Computed values

Crystal & Symmetry & Case & Functional & Remark & Result & lab value \\
\hline
AlIn$_{3}$P$_{3}$Sb & #6 & - & PBE0 & - & calculated min. direct gap 1.539 eV & - \\
HfSn$_{2}$Te$_{6}$ & #164 & +1% biaxial strain in the (0001) plane & rVV10 & without LO-TO splitting & highest phonon wavenumber at q = 0 (without LO–TO splitting) 158 cm⁻¹ & - \\
MgCd3Te4 & P3m1 & +1% uniaxial strain along [1-100] & MACE-MPA-0 (machine-learned potential) & - & strain energy 0.371 meV per atom; tension-positive uniaxial stress 0.333 GPa & - \\
Sc$_{4}$Ti$_{2}$MgZnN$_{2}$ & #139 & - & DFT-PBEsol & - & density of states within about 0.2 eV of the Fermi energy 0.598 states/eV per atom & - \\
BaAg2SiS3Se & P1 & - & DFT-r2SCAN & - & heat of formation -1.05 eV atom⁻¹ & - \\
V$_{2}$TiWS$_{8}$ & #25 & - & PBEsol+DMFT & - & largest local d moment surviving at long times in the paramagnet 0.689 μ_B; maximum equal-time d-shell moment 1.840 μ_B; mass enhancement factor 1.504 & - \\
TaMoC$_{2}$ & #160 & - & DFT-PBEsol & without LO-TO splitting & highest phonon wavenumber at q = 0 (without LO–TO splitting) 725 cm⁻¹ & - \\
Ag2MgSnS3Se & Cm & - & DFT-HSE06 & - & effective mass of electrons 0.20 mₑ & - \\
HfZrV10 & C2/m & +0.8% biaxial strain in the (001) plane & DFT-PBEsol & - & density of states within about 0.4 eV of the Fermi energy 1.614 states/eV per atom; strain energy 0.554 meV per atom; avg. in-plane stress (+ = tension) 0.969 GPa & - \\
CdHgSeTe & #6 & +1.6% uniaxial strain along [001] & MACE-MPA-0 (machine-learned potential) & - & V/N 33.9 Å3/atom & - \\
Li$_{2}$AlIrO$_{4}$ & #10 & - & N12 & - & V/N 8.8 Å3/atom & - \\
Ti$_{5}$MoCo$_{4}$ & #123 & +1.5% biaxial strain in the (110) plane & DFT-PBEsol & - & lowest ω$_{opt}$(Γ) (< 0 if imaginary) 57.34 cm⁻¹ & - \\
SrOF & #12 & - & DFT-PBEsol & - & bulk modulus B$_{0}$ 77 GPa & - \\
Rh$_{2}$CuAl$_{3}$ & #123 & - & r2SCAN+SOC & - & density of states within about 0.4 eV of the Fermi energy 0.241 states/eV per atom & - \\
Cd$_{4}$ZnGa & #123 & - & HSE12+SOC & - & calculated VBM–CBM gap 0.00 eV & - \\
AlIn$_{2}$AuO$_{6}$ & #2 & - & DFT-PBEsol & - & heat of formation -1.56 eV atom⁻¹ & - \\
HfNb$_{3}$C$_{2}$N$_{2}$ & #156 & - & DFT-r2SCAN & - & ab-plane electron-phonon resistivity at 300 K 68.22 μΩ cm; phonon contribution to the c-axis resistivity at 300 K 76.92 μΩ cm; electron-phonon coupling constant λ 0.756; mean free path l$_{e}$ of conduction electrons at 300 K 2.336 nm & - \\
L12 TiNi3 & Pm-3m & - & DFT-r2SCAN & - & lowest ω$_{opt}$(Γ) (< 0 if imaginary) 204.6 cm⁻¹ & - \\
AgSn$_{2}$ & #225 & - & vdW-DF & doubtful & density of states within about 0.2 eV of the Fermi energy 0.631 states/eV per atom; average Fermi velocity 9.483 10⁵ m/s & - \\
ZrSi$_{2}$ & #63 & at 12 GPa & DFT-HSE06 & - & lowest ω$_{opt}$(Γ) (< 0 if imaginary) 181.1 cm⁻¹ & - \\
MgScHf$_{2}$N & #123 & - & r2SCAN+SOC & - & V/N 17.7 Å3/atom & - \\
PdPtAg$_{10}$ & #12 & - & MS2 & - & density of states within about 0.4 eV of the Fermi energy 0.276 states/eV per atom & - \\
PdPtTe2 & Pmmm & - & DFT-PBEsol & - & lowest ω$_{opt}$(Γ) (< 0 if imaginary) 74.07 cm⁻¹ & - \\
ordered TlBr$_{0.6}$I$_{0.4}$ & #12 & - & DFT (LDA) & - & heat of formation -0.94 eV atom⁻¹ & - \\
ZrNbSi$_{2}$As$_{2}$ & #99 & - & rev-vdW-DF2 & - & density of states within about 0.2 eV of the Fermi energy 0.279 states/eV per atom & - \\
LaScGa$_{4}$ & #191 & - & SevenNet-0 (machine-learned potential) & - & lowest ω$_{opt}$(Γ) (< 0 if imaginary) 21.62 cm⁻¹ & - \\
full-Heusler MnCo$_{2}$Si & - & - & AM05 & - & V/N 10.7 Å3/atom & volume = 11.09 Å³/atom (diffraction) \\
CdScSe$_{2}$ & #166 & - & DFT-PBEsol & - & Θ$_{D}$ (elastic) 264.3 K & - \\
MgO & #156 & - & DFT-r2SCAN & - & low-frequency dielectric constant 5.6 & MgO (periclase, Fm-3m): static permittivity = 9.65 (at 1 MHz) \\
Ga$_{7}$As$_{6}$Sb & #160 & - & DFT-r2SCAN & - & heat of formation -0.41 eV atom⁻¹ & - \\
Ba$_{2}$HfZrN$_{4}$ & #82 & - & DFT-PBEsol & without LO-TO splitting & highest phonon wavenumber at q = 0 (without LO–TO splitting) 789 cm⁻¹ & - \\
Heusler ScPd2In & Fm-3m & - & DFT-PBEsol & - & density of states within about 0.2 eV of the Fermi energy 0.495 states/eV per atom; average Fermi velocity 6.442 10⁵ m/s; directionally averaged bare plasma frequency 5.759 eV; orientationally averaged ρλ figure of merit 9.896 10⁻¹⁶ Ω m² & - \\